Simulation summary

Calculations on TaCl3Br in C2/m with r2SCAN+D3(BJ) yield an atomic volume of 25.7 A^3/atom.
Calculations on the (100) surface of K2CdSnS4 (potassium cadmium tin sulfide) in #82 (thickness t = 18.1 Å) with vdW-DF2 (remark: doubtful: it includes the strain energy of another functional's geometry) yield a surface energy per unit area of 0.29 J/m^2.
With DFT-r2SCAN, we obtain for Ba2Ir2Al7In in P2/m a mass per unit volume of 5.968 g/cm^3, an average nearest-neighbor distance of 2.689 angstrom, a lattice parameter along the a axis of 7.864 angstrom, a lattice constant b of 4.136 angstrom, a c of 8.258 angstrom and a conventional-cell β of 94.10 deg.
Calculations on Zn substituting for Mn (site 3 of 3) in Mn7Fe9 in Pm-3m (1 in 14) with PBEsol+DMFT yield a highest long-lived on-site d-electron moment in the paramagnetic (PM) phase of 2.109 Bohr magnetons and a maximum short-time (τ = 0) d-shell moment of 2.756 Bohr magnetons.
With TM, we obtain for the Bi_Cd defect in MgCdSeTe in #160 (site fraction 1/16) (remark: doubtful: the moment doesn't fit the electron count, so bands are partly filled on this k-mesh) a M_tot per cell of 0.750 Bohr magnetons and a largest single-site spin moment (m_max) of 0.190 Bohr magnetons.
Calculations on a neutral Ru vacancy (11-fold site) in ScRu6P4 in P-6m2 (33-atom cell, from the pure elements) with r2SCAN+SOC yield a formation energy of 1.48 eV.
With MACE-MPA-0 (machine-learned potential), we obtain for CoAgCu intermetallic in #10 an atomic volume of 13.7 A^3/atom.
Calculations on La2Pd4AgGa3 intermetallic in #115 with DFT-HSE06 yield a calculated VBM–CBM gap of 0.00 eV.
With r2SCAN+D3(BJ)-ATM, we obtain for the (100) surface of TlSe-type InGaSe2 in #140 (thickness t = 4.0 Å) a surface energy per unit area of 0.39 J/m^2.
Calculations on Sr3Bi2S4Te2 in #166 with r2SCAN+D3(BJ) yield a lattice parameter along the a axis of 4.257 angstrom and a c of 61.86 angstrom.
Calculations on the V_B^{0} defect in Ga2Al3BAs6 in #8 (72-atom cell, μi = μi(pure element)) with r2SCAN+D3(BJ) (remark: doubtful: it includes the strain energy of another functional's geometry) yield a formation energy of 1.53 eV.
With mBEEF, we obtain for a neutral Se vacancy in ScInSe2 in R-3m (28-atom cell) a calculated widest gap in the density of states around EF of 0.569 eV and a calculated E_LUMO − E_HOMO of 0.569 eV.
Calculations on a neutral Si vacancy (site 2 of 5) in Zr2Ti6Si7Ge in Cm (32-atom cell) with DFT-r2SCAN yield an average outward breathing displacement of the defect's nearest neighbours of 0.008 angstrom and a greatest distance moved by any host atom of 0.161 angstrom.
Calculations on the (001) surface of CaLaSi2 (calcium lanthanum silicide) in #63 (thickness t = 13.1 Å) with r2SCAN+D3(BJ) yield a surface energy per unit area of 1.17 J/m^2.
With MN12-SX, we obtain for ZnCd4Se2S3 in #5 a median optical transition energy of 6.343 eV.
Calculations on the Sc_i^{0} defect in ScHfSb (scandium hafnium antimonide) in #129 (24-atom cell, μi = μi(pure element)) with DFT-r2SCAN yield a formation energy of 3.12 eV.
Calculations on Pd3Au8 in C2/m with PET-MAD-S 1.6 (machine-learned potential) yield a GH of 28.87 GPa, a modulus of elasticity (Hill average) of 80.19 GPa, a Poisson's ratio (Voigt–Reuss–Hill average) of 0.389, a polycrystalline longitudinal elastic wave velocity vl of 3.072 km/s, a transverse elastic wave velocity in the polycrystal of 1.310 km/s and a ΘD (elastic) of 171.4 K.
Calculations on Ti6CrMn3Ir2 intermetallic in #38 with DFT-HSE06 yield a density of electronic states g(E) within roughly 0.4 eV on either side of the Fermi level of 0.211 states/eV per atom, a spin polarization near EF of -49.84 % and a largest single-site spin moment (m_max) of 3.164 Bohr magnetons.
Calculations on the S_Te defect (site 1 of 2) in Sc8Bi3AsTe4 in #166 (site fraction 1/8) with DFT-PBEsol yield a ΔE_sub of -0.30 eV.
Calculations on the Hg_Cd^{0} defect (next to 2 S and 2 Te) in CdHgSTe in #6 (24-atom cell, μi = μi(pure element)) with r2SCAN-L (remark: doubtful: it includes the strain energy of another functional's geometry) yield a formation energy of 1.02 eV.
With DFT-r2SCAN, we obtain for the Au_Pd defect (4-fold site) in Y2Pd3AgAl4 intermetallic in #21 (site fraction 1/9) a ΔE_sub of 0.26 eV.
With HSEsol, we obtain for the (001) surface of CoCu2Al8 in C2/m (14.9 Å film) a calculated VBM–CBM gap of 0.00 eV.
Calculations on the (11-20) surface of RhPd in P3m1 (9.5 Å film) with DFT-r2SCAN yield a surface energy per unit area of 2.12 J/m^2.
Calculations on the P_N defect (site 1 of 5) in Ti3Cr3CN5 in #156 (site fraction 1/20) with DFT-PBEsol (remark: not the ground state) yield a ΔE_sub of 4.35 eV.
Calculations on the (10-10) surface of ZrTaAlC (zirconium tantalum aluminum carbide) in #186 (thickness t = 13.7 Å) with HSE12s yield a calculated VBM–CBM gap of 0.00 eV.
Calculations on the (100) surface of Mg4ZnIn5 intermetallic in #2 (thickness t = 10.1 Å) with PET-OMat-S (machine-learned potential) yield a surface energy per unit area of 0.49 J/m^2.
Calculations on the (100) surface of In4GaP5 (indium gallium phosphide) in #82 (thickness t = 9.1 Å) with DFT-r2SCAN yield a VBM depth below vacuum of 4.74 eV.
With r2SCAN+rVV10, we obtain for the Cr_In defect in CdIn2O4 (cadmium indium oxide) in #141 (site fraction 1/8) a M_tot per cell of 3 Bohr magnetons and a largest single-site spin moment (m_max) of 2.612 Bohr magnetons.
Calculations on the (100) surface of NaAcPb2S4 (sodium actinium lead sulfide) in #139 (thickness t = 11.8 Å) with DFT-HSE06 yield a conduction band minimum below the vacuum level of 2.42 eV.
Calculations on Rb2Cu2TiS4 in P42/mcm with DFT-r2SCAN yield a lattice parameter along the a axis of 5.591 angstrom and a c of 13.29 angstrom. In experiments on Rb2Cu2TiS4 (P42/mcm), a = 5.605, c = 13.154 Å (153 K, X-ray diffraction).
With DFT (LDA), we obtain for the (110) surface of Ba2Ta2O7 (barium tantalum oxide) in #12 (thickness t = 6.2 Å) a calculated minimum direct band gap of 3.713 eV.
With DFT-r2SCAN, we obtain for the Al_Ti^{0} defect (site 5 of 6) in Ti6Cu5Al intermetallic in #99 (cell size N_atoms = 48) (remark: doubtful: the result may have an error that comes from the set-up or the analysis) an average outward breathing displacement of the defect's nearest neighbours of -0.018 angstrom.